We ran r2SCAN on rhombohedral Ti7C5As4 (space group R-3m, #166) and found that its B0 is 181 GPa.

When tetragonal intermetallic MgPt2Sn3(212) (space group P42/mcm, #132) is calculated with r2SCAN, the electron work function is 4.33 eV.

When monoclinic Cu12CdZn5Ge5PoSe24 (space group C2, #5) is calculated with HSE06, the calculated energy gap is 0.97 eV.

We ran r2SCAN on the (10-10) surface of Ti9Mo6N14 (space group P63/mcm) and found that its surface energy σ is 2.36 J/m^2.

When TaNi2Pd (space group P21/m) is calculated with r2SCAN, the mass per unit volume is 12.75 g/cm^3, the energy relative to the most stable decomposition products is 65 meV per atom, the cohesive energy Ec is 5.66 eV per atom and the total density of states (TDOS) at EF is 0.56 per eV per atom.

When cubic Hf3N4 is calculated with r2SCAN, the calculated lowest direct bandgap is 1.36 eV. Measurements on it find a band gap of 2.05 eV (soft X-ray absorption and emission spectroscopy).

When triclinic Ag16PdTa15O47F(010) (space group P1, #1) is calculated with r2SCAN, the surface energy σ is 1.10 J/m^2.

When orthorhombic potassium magnesium bismuth telluride (KMg2BiTe) (space group Pnma, #62) is calculated with HSE06+D3, the calculated fundamental gap including spin–orbit effects is 1.21 eV and the energy relative to the most stable decomposition products is 23 meV per atom.

We ran r²SCAN+rVV10 on tetragonal CrB2O6(111) (space group I-42m, #121) (no spin) (remark: may be polar) and found that its surface energy σ is 0.30 J/m^2.

When monoclinic Dy3CdO2(BH4)2Br4F(001) (space group Pm, #6) is calculated with band alignment (HSE06, as a correction to r²SCAN+rVV10) (remark: 4f levels left out), the lower of the HSE06 electron and hole injection barriers from GaAs is 0.55 eV, the VBO for holes coming from GaAs (HSE06, most stable face) is 2.64 eV and the HSE06 CBO vs. GaAs at the lowest-energy facet is 0.55 eV.

We ran r2SCAN on orthorhombic Y2Ti3O7S2 (space group Cmc21, #36) and found that its electron self-trapping energy is 0.07 eV and its electron polaron level below the CBM is 0.44 eV.

We ran r2SCAN on Hf3O5(TeO3) (space group P-3) and found that its calculated energy gap is 4.89 eV.

When monoclinic ordered BeSn0.5Si0.5As2 (space group Pc, #7) is calculated with HSE06, the calculated lowest direct bandgap is 1.45 eV and the calculated fundamental gap including spin–orbit effects is 1.34 eV.

We ran r²SCAN+rVV10 on VF5 (space group I4) and found that its elastic shear modulus is 11 GPa and its modulus of elasticity is 26 GPa.

We ran r2SCAN on orthorhombic molybdenum beryllium silicide (MoBeSi) (space group Pnma, #62) and found that its mass per unit volume is 6.08 g/cm^3, its energy relative to the most stable decomposition products is 127 meV per atom, its cohesive energy Ec is 4.99 eV per atom and its total density of states (TDOS) at EF is 0.06 per eV per atom.

We ran r2SCAN on monoclinic ZrWTeO8 (space group C2, #5) and found that its mean atomic volume is 13.2 Å^3/atom.